Formula, Space group, System, Functional, Remark, Volume [Å³ per atom], lab value
GaAlB2P4, Pm, -, r2SCAN+SOC, -, 15.9, -
CsBa2TaO5, Immm, -, DFT (r2SCAN), -, 18.2, -
germanium(IV) fluoride, I-43m, -, vdW-DF-cx, -, 16.9, volume = 16.50 Å³/atom (diffraction)
MgGe4Se5, C2/m, -, DFT-PBEsol, -, 21.4, -
LaInSe2, Amm2, -, DFT-PBEsol, -, 25.5, -
La2S2Se, Immm, -, DFT-PBEsol, -, 32.2, -
Ba2FeSbO6, Fm-3m, -, DFT (r2SCAN), not the ground state, 13.3, -
NbVW, P-3m1, -, DFT (LDA), -, 15.1, -
In4Ga2As3Sb3, P3m1, +1% uniaxial strain along [1-100], DFT (r2SCAN), -, 30.1, -
KBaSc2O6, P4/mmm, -, OFR2, -, 14.3, -
PdTe2, P-3m1, -2.25% uniaxial strain along [0001], AM05, -, 24.1, "unstrained PdTe2 (P-3m1): volume = 23.90 Å³/atom (113 K, diffraction)"
ordered Hf0.5Zr0.5O2, Pc, -, PET-OMat-S (machine-learned potential), -, 11.9, -
NiAuPb2, P-3m1, -2.4% biaxial strain in the (10-10) plane, DFT-PBEsol, -, 21.0, -
V3Hg, Pm-3n, -, SevenNet-0 (machine-learned potential), -, 15.6, -
V3Cu, Cmmm, -, PET-OMat-S (machine-learned potential), -, 13.0, -
NaCd2AlS4, I-42m, -, DFT-PBEsol, -, 23.6, -